* (10-11) rhombohedral antimony surface [R-3m, no. 166], 10.8 Å thick layer: optB86b-vdW (remark: doubtful: it includes the strain energy of another functional's geometry) surface energy σ 0.50 J/m2
* VTiHf2Si8 [Cm, no. 8]: DFT (r2SCAN) N(E) within ~0.4 eV of EF 0.357 states/eV per atom
* (110) rock-salt cesium chloride surface, 7.5 Å thick layer: DFT-PBEsol calculated direct gap Eg,dir 3.889 eV; vs observed: bulk CsCl (Pm-3m): band gap = 8.3 eV
* ZrSi2 (zirconium disilicide) [Cmcm, no. 63], (001) face, 9.2 Å thick layer: DFT-PBE surface energy σ 1.51 J/m2
* Mg8S3Se5 [R3m, no. 160]: hybrid DFT (HSE06) calculated largest eigenvalue gap in the neighborhood of the Fermi level 3.688 eV, calculated highest occupied to lowest unoccupied eigenvalue gap 3.688 eV
* (100) Fe5Mn surface [P2/m, no. 10], 7.2 Å thick layer: DFT-PBEsol (remark: doubtful) work function φ 4.14 eV
* thortveitite-type Sc2Ge2O7 [C2/m]: SevenNet-l3i5 (machine-learned potential) ΔHf -2.54 eV per atom
* NaCrSe2 [R-3m], neutral Cr vacancy, 28-atom cell, from the pure elements: AM05 (remark: doubtful: it includes the strain energy of another functional's geometry) formation energy 2.49 eV
* SrHfSbBi [R3m], (11-20) surface, 8.5 Å film: optB88-vdW ionization potential 3.88 eV
* (11-20) AlGaInP3 surface [P3m1, no. 156], 6.0 Å thick layer: DFT (LDA) ionization potential 5.59 eV
* (11-20) hexagonal zinc telluride surface [P6_3mc, no. 186], 8.7 Å thick layer: HSE06@PBE conduction band minimum below the vacuum level 3.08 eV; vs observed: ZnTe (F-43m): electron affinity = 3.53 eV
* WTiO4 [Pc, no. 7]: LAK N(E) within ~0.4 eV of EF 0.442 states/eV per atom
* Mo2SSe3 [P21/m], sheet, 1 layer: PBE+D3(BJ) mh* (harmonic average over directions) 0.662 m0
* SnAl4SiO10 [Amm2, no. 38]: DFT-PBEsol average volume per atom 10.1 Å³ per atom
* CoFeSi4 [C2/m, no. 12]: DFT-PBEsol (remark: doubtful: the cell's symmetry or starting geometry may have kept it from a lower structure) ΔHf -0.48 eV per atom
* (010) M'-yttrium tantalate surface, 5.4 Å thick layer: DFT-PBEsol average nearest-neighbor distance 1.943 Å, vertical distance between the film's topmost and bottommost nuclei 4.522 Å, shortest interatomic distance d_min 1.838 Å
* chalcopyrite cadmium germanium arsenide: DFT (r2SCAN) crystallographic density Dx 5.493 g/cc, average nearest-neighbor distance 2.498 Å, lattice parameter a 5.985 Å, cell parameter along the c axis 11.31 Å, average distance from Ge to its 4 nearest neighbors 2.447 Å; vs observed: density = 5.6 g/cm³ (chalcopyrite, pycnometric), a = 5.942 Å (chalcopyrite, X-ray diffraction)
* SiO2 (silica), (001) slab, ≈9 Å thick, O → Se substitution at the outermost O sites: DFT-PBE calculated energy gap 2.40 eV
* GeSi2N4 [Cc, no. 9], neutral vacancy on the nitrogen sublattice (V_N) (site 1 of 4), 28-atom cell, chemical potentials of the pure elements: PET-OMat-S (machine-learned potential) formation energy 3.61 eV
* Ni3Co3P4 [Pmm2, no. 25]: DFT (LDA) (remark: doubtful: it includes the strain energy of another functional's geometry) ΔHf -0.61 eV per atom
* (001) MgSrO2 surface [Pnma, no. 62], 5.4 Å thick layer: PBE+D3(BJ) ionization potential 5.45 eV
* HfZrO4 (HZO) [P2_1/c, no. 14], (010) face, 9.8 Å thick layer: MACE-MPA-0 (machine-learned potential) surface energy σ 1.05 J/m2
* (100) AlGa2As3 surface [Imm2, no. 44], 6.0 Å thick layer: DFT (LDA) (remark: doubtful: it includes the strain energy of another functional's geometry) surface energy σ 0.88 J/m2
* orthorhombic germanium monosulfide: DFT (r2SCAN) (remark: doubtful: it includes the strain energy of another functional's geometry) ΔHf -0.25 eV per atom; vs observed: formation enthalpy = -69 kJ/mol (orthorhombic)